Compound & Space group & Case & Theory & Average volume per atom [Å^3/atom] & lab value \\
\hline
Fr2AsCl5 & I4mm & -0.75% biaxial strain in the (001) plane & DFT-PBEsol & 35.1 & - \\
trirutile Ta2MgO6 & - & (001)-plane biaxial strain: +3% & PET-OMat-S+D3(BJ) (machine-learned potential) & 12.0 & unstrained Ta2MgO6 (P42/mnm): volume 11.38 Å³/atom (diffraction) \\
orthorhombic AlGaB2Sb4 & Amm2, orthorhombic & - & DFT-r2SCAN & 23.4 & - \\
rhombohedral Sn3TiC4 & R3m, rhombohedral & - & PET-OMat-S (machine-learned potential) & 15.6 & - \\
rhombohedral Hg2Cd3SeTe4 & R3m, rhombohedral & (10-10)-plane biaxial strain: -2.4% & HISS & 32.6 & - \\
rhombohedral InCuTe2 & R3m, rhombohedral & - & DFT-PBEsol & 29.4 & InCuTe2 (I-42d): volume 29.33 Å³/atom (diffraction) \\
rhombohedral CdSiF6 & R-3, rhombohedral & - & DFT-HSE06 & 13.3 & - \\
orthorhombic Cu5Nb & Cmmm, orthorhombic & - & DFT-r2SCAN & 12.7 & - \\
Ba2RuTaO6 & Fm-3m & - & DFT-r2SCAN & 13.3 & - \\
monoclinic Cd3Mg2SeS4 & Cm, monoclinic & - & optPBE-vdW & 25.7 & - \\
tetragonal GaAlAu2S4 & I-4, tetragonal & - & r2SCAN+rVV10 & 20.7 & - \\
cubic ZnPd3 & Pm-3m, cubic & - & HSE12 & 14.7 & - \\
tetragonal SnAg & I4_1/amd, tetragonal & - & PET-OMat-S (machine-learned potential) & 22.3 & - \\
Pt2P3N & P21 & -4.5% uniaxial strain along [010] & DFT-PBEsol & 13.6 & - \\
monoclinic NbTaAsP & Cm, monoclinic & - & DFT-PBEsol & 16.3 & - \\
rhombohedral BaTiO3 & R3m & at 4 GPa & vdW-DF-cx & 12.5 & BaTiO3 (R3m) at ambient pressure: volume 12.83 Å³/atom (diffraction) \\